Simulation summary

crystal, space group, theory, remark, result, experimental value
tetragonal Ba₂FeTaO₆ (barium iron tantalate), No. 123, PET-OMat-S (machine-learned potential), not the ground state, softest optical mode frequency at q = 0 (negative if unstable) 57.52 1/cm, -
alpha-CTa2, P-3m1, DFT (r2SCAN), -, volume per atom 14 A^3/atom, "volume 13.77 Å³/atom (293 K, diffraction)"